DFT results

In2GaSe3 (C2/m), -4.5% biaxial strain in the (001) plane; LDA; calculated energy gap 0.94 eV
MnRh2O4 (Fd-3m); PBE0; calculated energy gap 3.47 eV
In3Y (Pm-3m, No. 221), in the YTl3 lattice; MACE-MPA-0 (machine-learned potential); compression modulus 30 GPa
L12 Al3Y; r²SCAN; compression modulus 82 GPa
VOBr, two-dimensional crystal, in-plane εxx = εyy = +1%; PBEsol; work function 5.00 eV
C15 ZrV2 (Fd-3m); AM05; calculated energy gap 0.00 eV; vs expt.: band gap = 0 eV (a metal, no gap)
Al3GaS6 (R3, No. 146), +1.6% (0001) biaxial strain, out-of-plane dimension fixed; HSE06+D3(BJ); calculated energy gap 2.73 eV
Pd4GeGa (P-6m2, No. 187); vdW-DF-C09 (remark: doubtful: it includes the strain energy of another functional's geometry); ΔEf -0.50 eV atom⁻¹
MnCuO2 (P-1, No. 2), +3% isotropic strain within the (001) plane; PBEsol (remark: doubtful); orientationally averaged effective hole mass (harmonic average) 3.142 m_0
C15 Ir2Zr; PBEsol (remark: without LO-TO splitting); ω_max(Γ) 261 cm⁻¹
GeSi2N4 (I-42d, No. 122); r²SCAN; volume 10.1 Å^3/atom
Ni; LDA; density of states N(E) averaged over approximately EF ± 0.2 eV 1.778 states/eV per atom; avg. Fermi velocity vF 2.695 10⁵ m/s; electron spin polarization in an energy window around EF -79.47 %; maximum local spin moment 0.634 μB; vs expt.: ordered moment = 0.6 μB (fcc, for Ni, 0 K, neutron diffraction)
PdAuPb4 (I422), +2.4% biaxial strain in the (001) plane; PBE; density of states N(E) averaged over approximately EF ± 0.2 eV 0.479 states/eV per atom; avg. in-plane stress (+ = tension) 1.549 GPa
ZrReSe4, sheet, on the lattice of MoReSe4; PBEsol+SOC; work function 5.24 eV
PtCo7Fe8 (P4/mmm, No. 123); r²SCAN (remark: doubtful: it includes the strain energy of another functional's geometry); ΔEf -0.22 eV atom⁻¹
Ga4Fe3Ru3Tb10 (R3, No. 146); PBE; ΔEf -0.34 eV atom⁻¹
HfSiO4 (F-43m, No. 216); HSE06@PBE; calculated energy gap 6.38 eV; vs expt.: HfSiO4 (amorphous): band gap = 6.0 eV
Mn3CoTe4 (P-3m1, No. 164); PBEsol (remark: not the ground state); density of states N(E) averaged over approximately EF ± 0.2 eV 0.950 states/eV per atom; electron spin polarization in an energy window around EF -34.16 %; maximum local spin moment 3.320 μB
hexagonal CsMgCl3 (P63/mmc), +1% biaxial strain in the (0001) plane; PBE; me* 0.39 m_0
Nb2O5 (Cmmm, No. 65), +0.8% [100] uniaxial strain; HSE06@PBE; calculated direct gap Eg,dir 4.039 eV; vs expt.: unstrained Nb2O5 (orthorhombic, Pbam): band gap = 3.5 eV
Sn4Ge2SeTe5 (P3m1); PBEsol; ΔEf -0.25 eV atom⁻¹
PdHf4Ge8 (Pmm2, No. 25), under 5 GPa; PET-OMat-S (machine-learned potential); volume 17.3 Å^3/atom
NaO (P42/mmc); MACE-MPA-0 (machine-learned potential); volume 17.2 Å^3/atom; vs expt.: NaO (P-62m): volume = 12.48 Å³/atom (diffraction)
SnTl2F6 (P-3m1, No. 164); HSE06@PBE; calculated direct gap Eg,dir 5.585 eV
Au5Sb (R32, No. 155); PET-OMat-S (machine-learned potential); C44 21.76 GPa; Hill-averaged Poisson ratio 0.428; longitudinal wave velocity of the polycrystalline aggregate 2.943 km/s; aggregate shear-wave velocity VS 1.042 km/s; elastic Debye temperature θD 131.8 K
SnPbO3 (Amm2, No. 38); SevenNet-0 (machine-learned potential) (remark: without LO-TO splitting); ω_max(Γ) 608 cm⁻¹
ZnSnO2 (P3m1, No. 156), under 12 GPa; LDA; volume 12.8 Å^3/atom
CrN (I4/mmm, No. 139), -1.2% isotropic strain within the (001) plane; r²SCAN; magnetization M 0.00 Bohr magnetons per atom
BiSbTe3, two-dimensional crystal; PBE; VBM depth below vacuum 5.20 eV
ScRuLa2O6 (P4/mmm, No. 123); PBEsol (remark: doubtful); magnetization M 0.04 Bohr magnetons per atom
SnCsClI2 (Pmmm, No. 47); HSE06; calculated direct gap Eg,dir 2.313 eV
ZnCdS2 (P3m1, No. 156), +2% isotropic strain within the (10-10) plane; Stillinger-Weber (force field); volume 22.7 Å^3/atom